Relaxed structures from a DFT study of Cr on Ga's site in GaN (P63mc); neutral

They can include metastable forms, forms that only their symmetry keeps from distorting, and reference structures, such as a clean host or a free molecule. Many lattices were held, and may come from another functional.

A supercell with the defect (1 Cr, 35 Ga and 36 N atoms, net moment 3 μB), relaxed in r2SCAN:
72
Lattice="9.567 0 0 4.7835 8.2853 0 0 0 10.3854" pbc="T T T"
Ga 3.186 1.837 0.003
Ga 6.385 1.839 0.002
Ga 7.964 4.625 0.002
Ga 11.167 4.624 0.002
Ga 6.371 7.354 0.007
Ga 12.766 7.358 0.006
N 9.57 1.836 1.923
N 3.189 1.836 1.957
N 6.38 1.837 1.957
N 4.783 4.596 1.955
N 7.97 4.604 1.958
N 11.164 4.604 1.957
N 6.377 7.356 1.961
N 9.568 7.363 1.955
N 12.758 7.357 1.96
Ga 1.59 0.914 2.587
Ga 4.785 0.918 2.597
Ga 7.98 0.915 2.586
Ga 3.189 3.678 2.596
Ga 6.379 3.679 2.596
Ga 9.567 3.679 2.584
Ga 4.784 6.436 2.599
Ga 7.974 6.444 2.598
Ga 11.161 6.444 2.598
N 1.592 0.92 4.55
N 7.977 0.921 4.549
N 9.567 3.679 4.546
N 4.784 0.919 4.554
N 3.189 3.679 4.552
N 6.378 3.679 4.551
N 4.784 6.439 4.554
N 7.974 6.445 4.553
N 11.162 6.445 4.553
Ga 3.188 1.838 5.191
Ga 6.381 1.838 5.191
Ga 9.568 1.842 5.197
Ga 4.784 4.598 5.193
Ga 7.971 4.602 5.186
Ga 11.163 4.602 5.186
Ga 6.377 7.363 5.19
Ga 9.568 7.364 5.195
Ga 12.758 7.363 5.19
N 4.783 4.598 7.149
N 7.966 4.608 7.14
N 11.167 4.608 7.141
N 6.375 7.363 7.146
N 12.76 7.364 7.146
N 3.187 1.838 7.151
N 6.381 1.838 7.15
N 9.568 1.85 7.163
N 9.567 7.364 7.15
Ga 1.596 0.914 7.791
Ga 4.784 0.92 7.789
Ga 7.973 0.916 7.79
Ga 3.187 3.681 7.789
Ga 6.38 3.681 7.788
Ga 9.566 3.709 7.784
Ga 4.784 6.439 7.789
Ga 7.971 6.446 7.791
Ga 11.164 6.447 7.79
N 4.785 0.924 9.746
N 3.183 3.678 9.745
N 6.382 3.68 9.745
N 9.563 3.77 9.731
N 4.784 6.43 9.745
N 7.967 6.457 9.744
N 11.169 6.457 9.744
N 1.591 0.89 9.755
N 7.982 0.898 9.754
Cr 9.572 1.876 10.339
Ga 4.782 4.592 10.384
Ga 9.568 7.364 10.383

A supercell with the defect (1 Cr, 95 Ga and 96 N atoms, net moment 3 μB), relaxed in r2SCAN:
192
Lattice="12.756 0 0 6.378 11.047 0 0 0 15.5782" pbc="T T T"
Ga 3.196 1.83 0.005
Ga 6.383 1.841 0.002
Ga 9.576 1.851 0.001
Ga 4.775 4.598 0.001
Ga 7.965 4.603 0.001
Ga 11.14 4.631 0.007
Ga 14.345 4.619 0.004
Ga 6.374 7.357 0.001
Ga 9.563 7.364 0.004
Ga 12.754 7.37 0
Ga 15.948 7.37 0.002
Ga 7.983 10.095 0.007
Ga 11.163 10.123 0
Ga 14.357 10.13 0.001
Ga 17.552 10.127 0.001
N 12.765 1.846 1.915
N 3.192 1.838 1.958
N 6.379 1.84 1.958
N 9.568 1.844 1.956
N 4.779 4.6 1.957
N 7.968 4.602 1.957
N 11.153 4.611 1.961
N 14.35 4.608 1.958
N 6.375 7.361 1.958
N 9.564 7.363 1.961
N 12.755 7.366 1.957
N 15.945 7.366 1.958
N 7.975 10.115 1.961
N 11.162 10.125 1.957
N 14.353 10.128 1.957
N 17.543 10.125 1.956
Ga 1.593 0.914 2.583
Ga 4.786 0.918 2.598
Ga 7.976 0.922 2.596
Ga 11.17 0.925 2.578
Ga 3.185 3.68 2.597
Ga 6.375 3.681 2.597
Ga 9.564 3.684 2.598
Ga 12.751 3.685 2.583
Ga 4.781 6.442 2.597
Ga 7.97 6.442 2.599
Ga 11.16 6.448 2.601
Ga 14.349 6.448 2.598
Ga 6.378 9.202 2.599
Ga 9.569 9.203 2.602
Ga 12.758 9.207 2.597
Ga 15.947 9.208 2.597
N 1.594 0.921 4.544
N 11.167 0.924 4.541
N 12.756 3.682 4.544
N 4.785 0.921 4.554
N 7.975 0.922 4.553
N 3.188 3.682 4.553
N 6.377 3.683 4.554
N 9.567 3.684 4.554
N 4.783 6.444 4.554
N 7.972 6.444 4.555
N 11.163 6.446 4.557
N 14.351 6.446 4.554
N 6.379 9.205 4.554
N 9.569 9.206 4.557
N 12.758 9.208 4.553
N 15.947 9.208 4.553
Ga 3.188 1.841 5.19
Ga 6.38 1.842 5.193
Ga 9.571 1.842 5.189
Ga 12.758 1.843 5.189
Ga 4.782 4.603 5.193
Ga 7.972 4.603 5.194
Ga 11.163 4.603 5.191
Ga 14.349 4.603 5.19
Ga 6.377 7.364 5.194
Ga 9.567 7.365 5.195
Ga 12.757 7.367 5.194
Ga 15.946 7.366 5.193
Ga 7.973 10.128 5.191
Ga 11.164 10.127 5.194
Ga 14.353 10.128 5.193
Ga 17.542 10.131 5.189
N 3.187 1.839 7.148
N 6.377 1.84 7.15
N 9.569 1.84 7.147
N 12.756 1.841 7.147
N 4.781 4.601 7.15
N 7.971 4.602 7.15
N 11.161 4.602 7.148
N 14.348 4.602 7.148
N 6.376 7.363 7.15
N 15.944 7.365 7.15
N 7.971 10.127 7.148
N 14.35 10.126 7.149
N 17.539 10.129 7.148
N 9.565 7.364 7.15
N 12.755 7.365 7.15
N 11.161 10.126 7.15
Ga 1.593 0.92 7.791
Ga 4.782 0.92 7.789
Ga 7.973 0.921 7.788
Ga 11.163 0.921 7.791
Ga 3.186 3.681 7.789
Ga 6.376 3.681 7.79
Ga 9.566 3.681 7.787
Ga 12.755 3.681 7.791
Ga 4.782 6.443 7.789
Ga 7.971 6.443 7.789
Ga 11.161 6.444 7.788
Ga 14.349 6.444 7.789
Ga 6.377 9.205 7.787
Ga 9.566 9.206 7.788
Ga 12.756 9.206 7.79
Ga 15.945 9.207 7.788
N 1.593 0.921 9.749
N 4.783 0.921 9.746
N 7.974 0.922 9.745
N 3.187 3.681 9.746
N 6.376 3.682 9.746
N 9.566 3.683 9.744
N 12.755 3.682 9.749
N 4.782 6.443 9.746
N 7.972 6.444 9.745
N 11.162 6.446 9.744
N 14.351 6.445 9.746
N 6.378 9.205 9.744
N 9.568 9.206 9.744
N 12.757 9.207 9.746
N 15.947 9.208 9.745
N 11.165 0.923 9.75
Ga 3.189 1.841 10.387
Ga 6.379 1.841 10.385
Ga 9.568 1.843 10.386
Ga 12.759 1.843 10.396
Ga 4.782 4.602 10.386
Ga 7.971 4.603 10.385
Ga 11.159 4.606 10.383
Ga 14.35 4.605 10.387
Ga 6.377 7.364 10.385
Ga 9.566 7.365 10.384
Ga 12.756 7.366 10.386
Ga 15.945 7.366 10.385
Ga 7.973 10.124 10.383
Ga 11.162 10.126 10.386
Ga 14.352 10.128 10.386
Ga 17.541 10.127 10.386
N 3.188 1.837 12.345
N 6.378 1.839 12.342
N 9.568 1.842 12.343
N 4.778 4.599 12.343
N 7.967 4.601 12.341
N 11.152 4.608 12.337
N 14.348 4.605 12.344
N 6.374 7.36 12.341
N 9.562 7.362 12.338
N 12.754 7.365 12.342
N 15.944 7.366 12.341
N 7.972 10.117 12.338
N 11.16 10.124 12.342
N 14.351 10.127 12.342
N 17.541 10.126 12.343
N 12.761 1.845 12.363
Ga 1.604 0.903 12.985
Ga 4.785 0.918 12.983
Ga 7.973 0.921 12.983
Ga 11.159 0.919 12.981
Ga 3.183 3.679 12.984
Ga 6.374 3.681 12.982
Ga 9.563 3.685 12.983
Ga 12.746 3.702 12.985
Ga 4.78 6.441 12.982
Ga 7.97 6.442 12.982
Ga 11.157 6.448 12.984
Ga 14.349 6.448 12.983
Ga 6.378 9.2 12.983
Ga 9.568 9.201 12.984
Ga 12.757 9.207 12.983
Ga 15.946 9.206 12.983
N 1.626 0.859 14.944
N 4.792 0.918 14.939
N 7.98 0.925 14.939
N 11.171 0.923 14.944
N 3.176 3.676 14.941
N 6.371 3.681 14.938
N 9.561 3.69 14.938
N 12.722 3.75 14.942
N 4.779 6.439 14.938
N 7.969 6.442 14.939
N 11.153 6.464 14.937
N 14.353 6.456 14.938
N 6.381 9.195 14.938
N 9.579 9.191 14.937
N 12.763 9.211 14.939
N 15.952 9.21 14.939
Cr 12.787 1.863 15.523

A supercell with the defect (1 Cr, 35 Ga and 36 N atoms, net moment 3 μB), relaxed in HSE06 with r2SCAN's correction to the forces for the k-mesh:
72
Lattice="9.5511 0 0 4.7755 8.2715 0 0 0 10.3603" pbc="T T T"
Ga 3.181 1.836 0.002
Ga 6.374 1.838 0.002
Ga 7.954 4.62 0.001
Ga 11.149 4.62 0.001
Ga 6.361 7.344 0.007
Ga 12.745 7.346 0.006
N 9.551 1.832 1.926
N 3.18 1.832 1.954
N 6.367 1.832 1.954
N 4.772 4.587 1.952
N 7.954 4.595 1.955
N 11.143 4.595 1.954
N 6.363 7.342 1.958
N 9.548 7.349 1.952
N 12.734 7.344 1.957
Ga 1.586 0.911 2.583
Ga 4.774 0.915 2.59
Ga 7.962 0.912 2.582
Ga 3.18 3.671 2.589
Ga 6.365 3.671 2.589
Ga 9.549 3.674 2.58
Ga 4.773 6.424 2.592
Ga 7.958 6.432 2.592
Ga 11.14 6.432 2.592
N 1.591 0.921 4.541
N 4.778 0.921 4.544
N 7.966 0.922 4.541
N 3.186 3.676 4.542
N 6.369 3.676 4.542
N 9.554 3.677 4.537
N 4.778 6.431 4.545
N 7.963 6.437 4.544
N 11.145 6.438 4.543
Ga 3.184 1.838 5.179
Ga 6.372 1.839 5.179
Ga 9.554 1.843 5.184
Ga 4.777 4.594 5.181
Ga 7.96 4.598 5.174
Ga 11.146 4.598 5.174
Ga 6.368 7.354 5.178
Ga 9.553 7.355 5.182
Ga 12.739 7.354 5.178
N 3.178 1.833 7.135
N 6.367 1.834 7.135
N 9.549 1.846 7.147
N 4.772 4.589 7.134
N 7.95 4.598 7.125
N 11.145 4.599 7.125
N 6.361 7.35 7.131
N 9.548 7.35 7.135
N 12.735 7.35 7.13
Ga 1.589 0.912 7.772
Ga 4.773 0.917 7.771
Ga 7.957 0.912 7.769
Ga 3.178 3.673 7.77
Ga 6.366 3.674 7.77
Ga 9.548 3.702 7.767
Ga 4.773 6.427 7.771
Ga 7.954 6.434 7.772
Ga 11.143 6.434 7.772
N 1.589 0.891 9.733
N 4.779 0.925 9.724
N 7.97 0.897 9.731
N 3.179 3.675 9.723
N 6.374 3.676 9.723
N 9.55 3.77 9.708
N 4.777 6.422 9.723
N 7.955 6.449 9.722
N 11.152 6.45 9.722
Cr 9.552 1.866 10.325
Ga 4.776 4.587 10.359
Ga 9.553 7.355 10.358

A supercell with the defect (1 Cr, 35 Ga and 36 N atoms, net moment 3 μB), relaxed in PBEsol with r2SCAN's correction to the forces for the k-mesh:
72
Lattice="9.5416 0 0 4.7708 8.2633 0 0 0 10.3637" pbc="T T T"
Ga 3.174 1.833 0.001
Ga 6.373 1.839 0.002
Ga 4.772 4.58 0.001
Ga 7.947 4.608 0.01
Ga 11.139 4.608 0.008
Ga 6.355 7.336 0.004
Ga 9.543 7.346 0
Ga 12.737 7.337 0.004
N 9.539 1.851 1.909
N 3.176 1.832 1.951
N 6.359 1.833 1.951
N 4.767 4.584 1.952
N 7.943 4.596 1.958
N 11.132 4.596 1.957
N 6.355 7.34 1.955
N 9.539 7.345 1.952
N 12.722 7.342 1.954
Ga 1.581 0.916 2.577
Ga 4.768 0.917 2.591
Ga 7.955 0.919 2.578
Ga 3.176 3.669 2.593
Ga 6.358 3.67 2.594
Ga 9.537 3.681 2.585
Ga 4.768 6.421 2.593
Ga 7.948 6.431 2.595
Ga 11.13 6.431 2.594
N 1.588 0.923 4.535
N 4.774 0.922 4.544
N 7.96 0.924 4.536
N 3.182 3.674 4.544
N 6.364 3.674 4.545
N 9.545 3.678 4.54
N 4.774 6.426 4.543
N 7.955 6.432 4.545
N 11.135 6.433 4.545
Ga 3.18 1.837 5.181
Ga 6.366 1.838 5.181
Ga 9.545 1.844 5.184
Ga 4.773 4.59 5.184
Ga 7.953 4.595 5.182
Ga 11.135 4.595 5.182
Ga 6.361 7.348 5.178
Ga 9.544 7.349 5.185
Ga 12.727 7.349 5.178
N 3.175 1.829 7.135
N 6.361 1.83 7.136
N 9.54 1.84 7.143
N 4.767 4.581 7.134
N 7.946 4.59 7.133
N 11.131 4.59 7.134
N 6.355 7.338 7.128
N 9.539 7.342 7.135
N 12.722 7.34 7.13
Ga 1.588 0.906 7.774
Ga 4.768 0.914 7.775
Ga 7.951 0.909 7.769
Ga 3.175 3.667 7.775
Ga 6.36 3.668 7.775
Ga 9.538 3.686 7.78
Ga 4.768 6.418 7.773
Ga 7.947 6.426 7.777
Ga 11.13 6.426 7.776
N 1.577 0.892 9.731
N 4.775 0.923 9.726
N 7.973 0.901 9.73
N 3.176 3.669 9.726
N 6.368 3.672 9.725
N 9.54 3.727 9.735
N 4.774 6.412 9.722
N 7.951 6.437 9.725
N 11.14 6.438 9.725
Cr 9.538 1.862 10.332
